Calculated properties

ReAuZn2 [P4/mmm] by PET-OMat-S (machine-learned potential) → volume 15.3 Å³ per atom
CoFe3 [P4/mmm] by EAM (force field) → volume 11.5 Å³ per atom
In3BN4 [P3m1] by GFN1-xTB (tight binding) → volume 14.4 Å³ per atom
NiCoFe2 [P4/mmm] by PET-OMat-S (machine-learned potential) → volume 11.4 Å³ per atom
Al5Ir [R-3c] by MACE-MPA-0 (machine-learned potential) → volume 14.8 Å³ per atom
CsGeBrI2 [P4/mmm] by rev-vdW-DF2 → volume 40.3 Å³ per atom
tetragonal barium titanium oxide [P4mm], +0.8% biaxial strain in the (110) plane by rigid-ion Morse (force field) → volume 13.0 Å³ per atom; vs measured: unstrained BaTiO3 (P4mm): volume 12.81 Å³/atom (298 K, diffraction)
GaInN2 [C2/m] by DFT-PBE → volume 11.8 Å³ per atom